formula	space group	case	lab value	theory	remark	result
orthorhombic TiSn4	No. 65	-	-	HSE06+D3(BJ)	-	calculated E_g 0.00 eV
Al6Si5	R-3c	-	-	HSE06 hybrid DFT	-	conduction-band effective mass 0.24 m0
orthorhombic Ba2SnOS3	No. 71	-	-	DFT (PBEsol)	-	shear modulus (VRH average) 30.14 GPa; isotropic Young's modulus in the Voigt–Reuss–Hill (VRH) scheme 78.14 GPa; isotropic Poisson ratio (VRH) 0.296; polycrystalline longitudinal sound velocity 4.534 km/s; v_t (polycrystal) 2.438 km/s
monoclinic Ag2CaCl4	No. 12	keeping the Ag2CaBr4 lattice	-	r2SCAN meta-GGA	-	shear modulus (VRH average) 5.81 GPa; isotropic Young's modulus in the Voigt–Reuss–Hill (VRH) scheme 14.32 GPa; isotropic Poisson ratio (VRH) 0.233; polycrystalline longitudinal sound velocity 2.308 km/s; v_t (polycrystal) 1.361 km/s
rhombohedral Ti3VMoN5	No. 160	-	-	DFT (PBEsol)	-	formation enthalpy -1.46 eV atom⁻¹
trigonal SnPb2STe2	No. 164	-	-	r2SCAN meta-GGA	-	crystallographic density D_x 7.296 g/cm^3; average nearest-neighbor distance 3.099 Å; a-axis lattice constant 4.452 Å; lattice parameter c 10.88 Å; average of the 6 shortest interatomic distances from the Pb site 3.137 Å
rhombohedral VCo5Al2	No. 166	-	-	DFT (PBEsol)	doubtful	atomic volume 11.2 Å3/atom
tetragonal CaTiO3 perovskite	-	[100] axis strained uniaxially by +0.8%	unstrained CaTiO3 (I4/mcm): volume 11.76 Å³/atom (298 K, diffraction)	DFT (PBEsol)	-	atomic volume 11.1 Å3/atom
orthorhombic KSiO2H	No. 63	-	-	DFT (PBEsol)	without LO-TO splitting	top zone-centre optical mode 2109 cm-1
La5SbBi4	I4/m	+2% uniaxial strain along [001], other dimensions held	-	r2SCAN meta-GGA	-	average nearest-neighbor distance 3.304 Å; shortest center-to-vertex distance in the La coordination polyhedron 3.291 Å; distance from lanthanum to the furthest atom in its first coordination sphere 3.385 Å
orthorhombic CdMnSSe	No. 25	keeping the CdZnSSe lattice	-	HSE06 hybrid DFT	-	net magnetization 1.25 μ_B/atom
hexagonal Ni3In	No. 194	under biaxial strain of +1.5% in the (0001) plane	-	HSE06 hybrid DFT	-	electronic density of states near the Fermi level (within about 0.2 eV) 0.354 states/eV per atom; DOS spin polarization near E_F -29.67 %; largest single-site spin moment (m_max) 0.647 μB
monoclinic C10H8	No. 14	-	-	HSE06+D3	-	conduction-band effective mass 3.64 m0
orthorhombic Ca3YNP2	No. 71	[001] axis strained uniaxially by +0.75%	-	DFT (PBEsol)	-	atomic volume 21.8 Å3/atom
orthorhombic SrAu2SnSe4	No. 23	under 2 GPa pressure	-	HSE06 hybrid DFT	-	calculated E_g 1.18 eV
monoclinic Bi2Te3	No. 11	-	Bi2Te3 (R-3m): volume 33.95 Å³/atom (diffraction)	DFT (PBEsol)	-	atomic volume 35.0 Å3/atom